Computed values

Task: estimate the PBE+U result for Mg2Ta2VO8 in C2/c, #15.
Answer: cell volume per atom 11.7 A^3/atom

Experiment gives NbZn3 (Pm-3m) a volume of 15.22 Å³/atom (diffraction).
Q: What does GGA-PBE give for L12 NbZn3?
A: The cell volume per atom is 15.2 A^3/atom.

Experimentally, Pd (Fm-3m) has a volume of 14.75 Å³/atom (diffraction).
Q: What does GGA-PBEsol give for palladium (Pd) in Fm-3m, #225?
A: The cell volume per atom is 14.5 A^3/atom.

Measurements on unstrained CsF (Fm-3m) find a volume of 27.11 Å³/atom (diffraction).
Task: estimate the GGA-PBE result for rocksalt cesium fluoride (under biaxial strain of +1% in the (001) plane).
Answer: cell volume per atom 29.0 A^3/atom

In experiments on HfGeO4 (I41/a), the volume is 10.34 Å³/atom (diffraction).
Q: What does GGA-PBEsol give for HfGeO4 in I-4m2?
A: The cell volume per atom is 12.2 A^3/atom.

Task: estimate the GGA-PBE result for IrCuAl3 in P3m1, #156 (under biaxial strain of -1.2% in the (10-10) plane).
Answer: cell volume per atom 15.4 A^3/atom

Experimentally, Hf (P63/mmc) has a volume of 22.35 Å³/atom (diffraction).
Task: estimate the LAK result for hafnium (Hf) in Fm-3m, #225.
Answer: cell volume per atom 23.6 A^3/atom

Q: What does GGA-PBE give for Pd3PtAl3Ge in R3?
A: The cell volume per atom is 15.0 A^3/atom.

Task: estimate the PET-MAD-S 1.6 (machine-learned potential) result for Na2F3 in R-3c, #167.
Answer: cell volume per atom 13.6 A^3/atom

Task: estimate the PET-MAD-S 1.6 (machine-learned potential) result for TiPtSi2 in P21/m (+0.75% biaxial strain in the (001) plane) (remark: doubtful: it relaxed to a cell whose proportions differ from the given one's by over 8%).
Answer: cell volume per atom 16.3 A^3/atom

Experiment gives CO2 (Pa-3) a volume of 14.82 Å³/atom (150 K, diffraction).
Task: estimate the GGA-PBE result for carbon dioxide (CO2) in Cc, #9.
Answer: cell volume per atom 8.1 A^3/atom

Task: estimate the PBE+D3(BJ) result for In3AlNSb3 in Pmm2, #25.
Answer: cell volume per atom 28.0 A^3/atom

Task: estimate the GGA-PBEsol result for ordered Ni3Ge0.5Si0.5 in P4/mmm, #123 (under biaxial strain of -2.4% in the (001) plane).
Answer: cell volume per atom 10.4 A^3/atom

Task: estimate the vdW-DF-C09 result for tin(II) bromide (SnBr2) in Pnma, #62 (under biaxial strain of -3.6% in the (001) plane).
Answer: cell volume per atom 28.9 A^3/atom

Task: estimate the GGA-PBEsol result for YSc5N6 in Pmmm.
Answer: cell volume per atom 11.7 A^3/atom

Q: What does PET-OMat-S (machine-learned potential) give for niobium phosphide (NbP) in I4_1md, #109 (under biaxial strain of -1.6% in the (100) plane)?
A: The cell volume per atom is 15.9 A^3/atom.

Q: What does GGA-PBE give for In2GaAlS6 in P-6m2, #187?
A: The cell volume per atom is 21.5 A^3/atom.

Task: estimate the GGA-PBE result for TaNbO5 in Cm, #8.
Answer: cell volume per atom 14.2 A^3/atom

Q: What does PBE+D3 give for In3GaPSb2As in Pmm2, #25 (-3% uniaxial strain parallel to [001])?
A: The cell volume per atom is 30.0 A^3/atom.

Q: What does PBE+D3(BJ) give for ZrMoS4 in P-6m2, #187 (under biaxial strain of -1.6% in the (0001) plane)?
A: The cell volume per atom is 18.8 A^3/atom.

Q: What does DFT-LDA give for InGaAlN3 in P3m1, #156?
A: The cell volume per atom is 12.2 A^3/atom.

Task: estimate the SevenNet-0 (machine-learned potential) result for ordered Sc0.5Ga0.5N in P4/mmm, #123.
Answer: cell volume per atom 10.8 A^3/atom

Task: estimate the GGA-PBE result for CSi3 in P3m1.
Answer: cell volume per atom 14.8 A^3/atom

Task: estimate the PET-MAD-S 1.6+D3(BJ) (machine-learned potential) result for Bi2Sb4Se2Te7 in Cm (+3% biaxial strain in the (100) plane).
Answer: cell volume per atom 33.7 A^3/atom